Compound & Symmetry & System & Method & Remark & Result & experiment \\
\hline
YSrSi4N7 & #186 & free holes & HSE06 + spin-orbit coupling & - & S at carrier concentration 1e+18 cm⁻³ and T = 600 K 744 uV/K; S at carrier concentration 1e+19 cm⁻³ and T = 600 K 545 uV/K; S at carrier concentration 1e+20 cm⁻³ and T = 600 K 347 uV/K; S at carrier concentration 1e+21 cm⁻³ and T = 600 K 151 uV/K & - \\
TaAgCa2O6 & #11 & - & r²SCAN + spin-orbit coupling & The undoped crystal's own electrons and holes change the coefficient by 10 μV/K or more up to 10¹⁸ per cm³ at 600 K and up to 10¹⁹ at 900 K, and the second set's often at heavier doping and lower temperature too. Those values, of which some even have their sign reversed, hang on the gap, and on giving electrons and holes the same relaxation time. r2SCAN usually makes a gap too narrow. HSE06 gives these bands a gap of 1.67 eV & S_undoped(600 K) -38 uV/K; S_undoped(900 K) -97 uV/K & - \\
NbCrSr2O6 & #12 & - & r²SCAN+U & - & root-mean-square displacement of strontium atoms along a at 298 K 0.082 Å; b-axis RMS displacement of Sr at 298 K 0.086 Å; u_rms,∥c(Sr, 298 K) 0.080 Å; root-mean-square displacement of chromium atoms along a at 298 K 0.053 Å; b-axis RMS displacement of Cr at 298 K 0.052 Å; u_rms,∥c(Cr, 298 K) 0.052 Å & - \\
Ta3B4 & #71 & - & r2SCAN & - & V/N 10 Å^3/atom & volume = 10.30 Å³/atom (diffraction) \\